DFT results

When a C_N center (next to 1 In and 5 Sc) in InSc2N3 in C2/m (16.7% C) is calculated with DFT-PBE, the calculated max. energy gap near EF is 0.682 eV and the calculated E_gap (HOMO-LUMO) is 0.000 eV.

We ran DFT-PBE on the (11-20) surface of ordered Ta0.5Nb0.5C in R-3m (7.9 Å film) and found that its average distance from each atom to its closest neighbor is 2.154 Å, its slab thickness between the outermost nuclei is 6.341 Å and its minimum interatomic distance is 2.088 Å.

We ran DFT-PBEsol on a B_N center in MoHfN2 in P-6m2 (1 in 18) and found that its density of states within about 0.4 eV of the Fermi energy is 0.254 states/eV per atom.

When the (100) surface of WNb3Ta2C6 in C2/m (4.7 Å film) is calculated with DFT-r2SCAN, the density of states within about 0.2 eV of the Fermi energy is 0.560 states/eV per atom.

We ran revPBE on SiGeCO6 in P2 (remark: doubtful: it includes the strain energy of another functional's geometry) and found that its enthalpy of mixing ΔH_mix from the C222 end members Si2GeO6 and GeC2O6 is -21.43 meV/atom.

When a (110) surface slab of indium(III) arsenide (about 9 Å thick, with N for the outermost As) is calculated with DFT-PBEsol, the average distance from each atom to its closest neighbor is 2.291 Å, the out-of-plane distance between the outermost atoms is 5.293 Å and the distance from a substituent to the closest unsubstituted atom of the slab is 2.122 Å.

When a 2D sheet of MoSSe in Cm (2 layers) is calculated with HSE06@PBE, the calculated minimum direct band gap is 1.904 eV.

When a neutral B interstitial in RuB2 in Pmmn (24-atom cell, Ru-rich) is calculated with DFT (LDA) (remark: doubtful: it includes the strain energy of another functional's geometry), the E_form is 2.94 eV.

We ran WC on the (001) surface of Pt2Mo-type Ni2V in Immm (3.8 Å film) and found that its density of states within about 0.2 eV of the Fermi energy is 2.037 states/eV per atom.

We ran PBE+D3(BJ) on Bi substituting for Te in In2Ga2Se3Te in P3m1 (1 in 4) (remark: doubtful: the moment doesn't fit the electron count, so bands are partly filled on this k-mesh) and found that its total magnetic moment per cell is 0.667 μ_B and its largest local spin magnetic moment μ_spin is 0.182 μ_B.

When chalcopyrite silver aluminium sulfide is calculated with DFT-PBE, the calculated max. energy gap near EF is 1.882 eV and the calculated E_gap (HOMO-LUMO) is 1.882 eV. As measured, it has a band gap of 3.13 eV (single crystal, room-temperature gap).

We ran DFT-PBEsol on the (111) surface of cubic SrF2 in Fm-3m (10.0 Å film) and found that its IP is 7.74 eV. In experiments on SrF2 (Fm-3m), the ionisation energy is 10.96 eV (printed as work function, Fermi energy plus half the gap).